Mn4TiVO8 (P1, no. 1) | r2SCAN | maximum site-projected spin moment: 4.500 μB
ordered PbSi0.5Ge1.5 (P3m1, no. 156) | PET-OMat-S (machine-learned potential) | atomic volume: 29.4 Å³/atom
TaWGe2Si2 (Amm2, no. 38) | r2SCAN | formation enthalpy: -0.15 eV atom⁻¹
B2 MgAg (Pm-3m, no. 221) | PET-OMAD-S (machine-learned potential) | atomic volume: 17.7 Å³/atom; vs lab value: volume 18.00 Å³/atom (diffraction)
SrNbO3 (Imma, no. 74) | PBE (remark: doubtful: it includes the strain energy of another functional's geometry) | formation enthalpy: -2.75 eV atom⁻¹
C14 TaMn2 | PBE (remark: doubtful) | maximum site-projected spin moment: 0.444 μB
chalcopyrite-type LiPN2, -1.5% biaxial strain in the (001) plane, other dimensions held | r2SCAN | hole eff. mass (directional harmonic avg.): 1.285 m_e
Fe3GaB (Pm-3m, no. 221) | WC | net magnetic moment μ: 0.81 μB/atom
Ta2NbVO10 (Pm, no. 6), +2% biaxial strain in the (100) plane | r2SCAN | atomic volume: 13.8 Å³/atom
ZnAl6SiN8 (Pm, no. 6), -0.75% biaxial strain in the (010) plane | PBE (remark: without LO-TO splitting) | highest Γ-point phonon frequency: 858 1/cm
BaCaBi2Sb2 (Cm) | PET-OMAD-S (machine-learned potential) | VRH shear modulus G: 14.57 GPa | E_Hill: 37.80 GPa
ordered Mg0.75Cd0.125Zn0.125Se (C2/m, no. 12) | SCAN (remark: doubtful) | hole eff. mass (directional harmonic avg.): 0.688 m_e
ZnHfTa2O8 (P2, no. 3) | PBE (remark: doubtful) | hole eff. mass (directional harmonic avg.): 2.886 m_e
W3Mn (R-3m) | vdW-DF-C09 | electronic density of states near the Fermi level (within about 0.2 eV): 0.814 states/eV per atom | average Fermi velocity: 4.561 10⁵ m/s | spin polarization near the Fermi level: 37.14 % | maximum site-projected spin moment: 1.365 μB
MgCdZn4S6 (R3m, no. 160), +1% biaxial strain in the (11-20) plane, other dimensions held | LDA | mean distance to the closest neighbouring atom: 2.335 Å | shortest S–X distance (X in the first shell): 2.304 Å | longest S bond length in the first coordination shell: 2.504 Å
SnSe, sheet | PW91 (remark: doubtful: the cell's symmetry or starting geometry may have kept it from a lower structure) | E_vac − E_VBM: 4.29 eV
ScLi2 (I4/mmm, no. 139) | PET-OMat-S (machine-learned potential) | wavenumber of the lowest-lying optical phonon at the Brillouin zone centre (negative if imaginary): 231.9 1/cm
4H-zinc sulfide (P6_3mc, no. 186) | LDA | me*: 0.17 m_e; vs lab value: ZnS (phase not stated): electron mass 0.28 m_e (300 K)
AlGaSe2Te (R3m, no. 160) | PBEsol (remark: doubtful: it includes the strain energy of another functional's geometry) | formation enthalpy: -0.49 eV atom⁻¹
Ni (Fm-3m) | PBEsol+SOC | net magnetic moment μ: 0.66 μB/atom; vs lab value: saturation moment per atom 0.6 μB (bulk)
ordered Ga0.5Al0.5N (Pmn2_1, no. 31), +3% biaxial strain in the (100) plane, other dimensions held | PBEsol | mean distance to the closest neighbouring atom: 1.940 Å | shortest N–X distance (X in the first shell): 1.929 Å | longest N bond length in the first coordination shell: 2.002 Å
NaMo3O9 (P6/mmm, no. 191) | LDA | electronic density of states near the Fermi level (within about 0.4 eV): 0.155 states/eV per atom
RuCo2Si6 (P-3m1, no. 164) | PBEsol | formation enthalpy: -0.50 eV atom⁻¹
AlB5N6 (Amm2, no. 38), at 3 GPa | PBE+D3(BJ) | me*: 0.53 m_e
CsCl-type calcium telluride | PBEsol | calculated density: 4.834 g/cc | mean distance to the closest neighbouring atom: 3.344 Å | a: 3.862 Å | shortest Ca–X distance (X any atom): 3.344 Å; vs lab value: CaTe (B1, Fm-3m): density 4.33 g/cm³
MgZnHfSnO6 (R3, no. 146), +1.2% uniaxial strain along [0001] | r2SCAN | computed Eg: 3.84 eV
CoRu2 (Fm-3m) | SevenNet-0 (machine-learned potential) | formation enthalpy: 0.56 eV atom⁻¹
In2B4NSb5 (P3m1, no. 156) | LDA | atomic volume: 19.4 Å³/atom
Zr4Al3C6 (P6_3/mmc, no. 194), +2% uniaxial strain along [11-20] | r2SCAN | electronic density of states near the Fermi level (within about 0.4 eV): 0.086 states/eV per atom | E_strain: 5.806 meV per atom | σ_uniaxial (tensile > 0): 7.557 GPa
MnZnS2 (Cm, no. 8), -1% biaxial strain in the (010) plane | PBEsol | net magnetic moment μ: 0.00 μB/atom
Pb2ZrTiO6 (P4mm), -1% uniaxial strain along [110] | PBE | hole eff. mass (directional harmonic avg.): 0.581 m_e | E_strain: 0.283 meV per atom | σ_uniaxial (tensile > 0): -0.909 GPa
SrHfSe6, two-dimensional (2D) nanosheet | PET-MAD-S 1.6 (machine-learned potential) (remark: without LO-TO splitting) | highest Γ-point phonon frequency: 198 1/cm